Zn₂SO [P4/mmm]
functional: AM05
volume: 12.9 Å³ per atom

ordered PbTe₀.₅Se₀.₅ [P4/mmm]
functional: DFT-PBEsol
volume: 30.9 Å³ per atom

LaPt₂Si₂ [P4/nmm]
functional: DFT-PBE
volume: 18.6 Å³ per atom

CaMg₂Sb₂ [P3̄m1]
functional: DFT-r2SCAN
volume: 28.5 Å³ per atom
expt.: volume 28.51 Å³/atom (diffraction)

hcp Al
functional: DFT-r2SCAN
volume: 16.0 Å³ per atom
expt.: Al (Fm-3m): volume 16.41 Å³/atom (diffraction)

CrWB₂ [Amm2]
functional: DFT-PBE
volume: 9.5 Å³ per atom

GeI₂ [R3̄m]
functional: rVV10
volume: 36.8 Å³ per atom
expt.: GeI2 (P-6m2): volume 32.94 Å³/atom (diffraction)

ordered Sn₀.₂₅Ge₀.₇₅ [P3m1]
functional: PET-OMat-S (machine-learned potential)
volume: 27.0 Å³ per atom

Hg₂PBr [R3m]
functional: revPBE
volume: 33.5 Å³ per atom

CoAl4 [R-3m]
functional: SevenNet-l3i5 (machine-learned potential)
volume: 15.0 Å³ per atom

ordered Sn₀.₆Ge₀.₄ [Cm]
functional: GFN1-xTB (tight binding)
volume: 29.5 Å³ per atom

NbSiAs [P4/nmm]
functional: DFT-PBE
volume: 16.3 Å³ per atom
expt.: volume 16.04 Å³/atom (diffraction)

Nb₂Si₃C₅ [Imm2]
functional: DFT-r2SCAN
volume: 11.9 Å³ per atom

xenotime YPO₄ [I4₁/amd]
functional: DFT-r2SCAN
volume: 12.0 Å³ per atom
expt.: volume 11.90 Å³/atom (diffraction)

In₂CO [P6̄m2]
functional: DFT-PBEsol
volume: 15.2 Å³ per atom

ordered Hf₀.₅Ti₀.₅O₂ [P2₁/m]
functional: DFT-PBE
volume: 11.8 Å³ per atom

Hf₅N₅SO [Cm]
functional: SevenNet-l3i5 (machine-learned potential)
volume: 13.2 Å³ per atom

Sr₃ZrHf₂O₉ [Cmmm]
functional: PW91
volume: 14.4 Å³ per atom

PrCuO2 [R-3m]
functional: DFT-PBE
volume: 17.4 Å³ per atom
expt.: volume 17.34 Å³/atom (diffraction)

SnPtS₄ [P2/m]
functional: SevenNet-l3i5+D3(BJ) (machine-learned potential)
volume: 20.0 Å³ per atom

La₂O₃ [P3̄m1]
functional: PBE+D3(BJ)
volume: 16.4 Å³ per atom
expt.: La2O3 (Ia-3): volume 18.62 Å³/atom (diffraction)

Ta2Se4S [Cm]
functional: PBE+D3(BJ)
volume: 21.9 Å³ per atom

zinc-blende Sn₀.₅Ge₀.₅
functional: AM05
volume: 28.9 Å³ per atom

InGaBiI [P63mc]
functional: DFT-PBE
volume: 37.7 Å³ per atom

zinc-blende GaAs [F-43m]
functional: DFT-PBEsol
volume: 23.0 Å³ per atom
expt.: volume 22.59 Å³/atom (diffraction)

AlIn2Ga3N6 [Cm]
functional: GFN1-xTB (tight binding)
volume: 14.1 Å³ per atom

TiNbRu2 [P4/mmm]
functional: DFT-PBEsol
volume: 14.7 Å³ per atom

beta-Sn₃N₄
functional: PET-OMat-S (machine-learned potential)
volume: 17.1 Å³ per atom

TaPb2SiGe4 [P-42m]
functional: PET-OMat-S (machine-learned potential)
volume: 28.2 Å³ per atom

Ta₄Nb₂C₂N [P1]
functional: DFT-PBEsol
volume: 13.5 Å³ per atom

W3Au [Fm-3m]
functional: RPBE
volume: 16.8 Å³ per atom

InBAsBi [R3m]
functional: DFT-PBE
volume: 25.4 Å³ per atom